formula & symmetry & system & theory & calculated direct gap Eg,dir [eV] & experimental value \\
\hline
ScGaIn3N5 & R3m & at the lattice parameters of In3GaAlN5 & SCAN & 0.689 & - \\
NaAuClI & Pmm2 & - & PBE0@PBE & 2.921 & - \\
zincblende AlP & F-43m & +2.4% (110) biaxial strain & rSCAN & 3.292 & unstrained AlP (F-43m): smallest direct gap = 3.62 eV \\
SnSb2O6 & R3 & +0.5% uniaxial strain along [11-20] & HSE06@PBE & 3.094 & - \\
TaBiBa2O6 & Amm2 & at the lattice parameters of Pb2BiTaO6 & DFT-LDA & 1.252 & TaBiBa2O6 (R-3): band gap = 3.2 eV (film, 40 nm, optical absorption) \\
Zn4S2SeTe & P3m1 & - & r2SCAN meta-GGA & 0.879 & - \\
La3BePS4 & P-43m & -1% (001) biaxial strain & GGA-PBEsol & 1.417 & - \\
MoWS4 & P-3m1 & - & HSE06 hybrid DFT & 1.951 & Mo0.5W0.5S2 (alloy, 2H, P63/mmc): smallest direct gap = 1.94 eV (80 K, reflectance spectroscopy) \\